Computed values

GaAl2Sb2As (P3m1, No. 156) | DFT (PBEsol) (remark: without LO-TO splitting) | highest-frequency Γ mode without LO–TO splitting 354 cm^-1
titanium aluminide (TiAl) (P-6m2, No. 187) | DFT (PBEsol) (remark: without LO-TO splitting) | highest-frequency Γ mode without LO–TO splitting 344 cm^-1
Ba2NbTiO6 (P4/mmm, No. 123), sheared by +4.5% between the [100] and [001] axes | DFT (PBEsol) (remark: without LO-TO splitting) | highest-frequency Γ mode without LO–TO splitting 670 cm^-1
TlAlPAs (P3m1, No. 156) | SevenNet-0 (machine-learned potential) (remark: without LO-TO splitting) | highest-frequency Γ mode without LO–TO splitting 402 cm^-1
V3InO6 (R3, No. 146) | PET-OMat-S (machine-learned potential) (remark: without LO-TO splitting) | highest-frequency Γ mode without LO–TO splitting 622 cm^-1
PtAlPb (Imma, No. 74) | PET-OMat-S (machine-learned potential) (remark: without LO-TO splitting) | highest-frequency Γ mode without LO–TO splitting 237 cm^-1
potassium tetrafluoroindate (KInF4) (I4/mcm, No. 140) | SevenNet-0 (machine-learned potential) (remark: doubtful; without LO-TO splitting) | highest-frequency Γ mode without LO–TO splitting 436 cm^-1
VCrB7C (Pm, No. 6) | MACE-MPA-0 (machine-learned potential) (remark: without LO-TO splitting) | highest-frequency Γ mode without LO–TO splitting 837 cm^-1
cubic strontium stannate (Pm-3m, No. 221) | DFT (PBEsol) (remark: without LO-TO splitting) | highest-frequency Γ mode without LO–TO splitting 691 cm^-1
zincblende gallium arsenide, (110)-plane biaxial strain: -1% | PBE+D3 (remark: without LO-TO splitting) | highest-frequency Γ mode without LO–TO splitting 271 cm^-1; vs experiment: unstrained GaAs (F-43m): highest zone-centre phonon = 267.5 cm⁻¹ (zone-centre TO phonon)
Sc4PO4Cl (C2/m, No. 12) | SevenNet-l3i5 (machine-learned potential) (remark: without LO-TO splitting) | highest-frequency Γ mode without LO–TO splitting 593 cm^-1
W12Pt2AgAl (P2/m, No. 10) | MACE-MPA-0 (machine-learned potential) (remark: without LO-TO splitting) | highest-frequency Γ mode without LO–TO splitting 304 cm^-1
Cd3ZnSe4 (P-43m, No. 215), fixed Cd3ZnS4 cell | DFT (PBE) (remark: without LO-TO splitting) | highest-frequency Γ mode without LO–TO splitting 240 cm^-1
Cd2SSe, sheet, on the lattice of Sn2SSe | PET-OMat-S (machine-learned potential) (remark: without LO-TO splitting) | highest-frequency Γ mode without LO–TO splitting 258 cm^-1
InAlPSb (P-4m2, No. 115) | DFT (PBEsol) (remark: without LO-TO splitting) | highest-frequency Γ mode without LO–TO splitting 371 cm^-1
SiGe (P3m1, No. 156) | Tersoff (force field) (remark: without LO-TO splitting) | highest-frequency Γ mode without LO–TO splitting 504 cm^-1; vs experiment: Si0.5Ge0.5 (diamond-type random alloy, Fd-3m): highest zone-centre phonon = 490 cm⁻¹ (film, 300 K, Raman scattering)
InAl2N3 (P3m1, No. 156), +3% strain along the [11-20] axis, no transverse cell relaxation | DFT (PBE) (remark: without LO-TO splitting) | highest-frequency Γ mode without LO–TO splitting 741 cm^-1
Th2Pd (I4/mcm) | DFT (PBEsol) (remark: without LO-TO splitting) | highest-frequency Γ mode without LO–TO splitting 149 cm^-1
Nb2V2CN3 (Cmmm) | PET-MAD-S 1.6 (machine-learned potential) (remark: without LO-TO splitting) | highest-frequency Γ mode without LO–TO splitting 769 cm^-1
PbBrI, sheet | DFT (PBE) (remark: without LO-TO splitting) | highest-frequency Γ mode without LO–TO splitting 124 cm^-1
NbSi3C2Ge2 (P3m1, No. 156) | GFN1-xTB (tight binding) (remark: without LO-TO splitting) | highest-frequency Γ mode without LO–TO splitting 774 cm^-1
PtSTe (R3m) | r2SCAN+rVV10 (remark: without LO-TO splitting) | highest-frequency Γ mode without LO–TO splitting 240 cm^-1
InGaSe2 (R3m, No. 160), -2.4% (0001) biaxial strain, out-of-plane dimension fixed | DFT-LDA (remark: without LO-TO splitting) | highest-frequency Γ mode without LO–TO splitting 282 cm^-1
KScNb2O6 (P4/mmm, No. 123) | DFT (PBE) (remark: without LO-TO splitting) | highest-frequency Γ mode without LO–TO splitting 757 cm^-1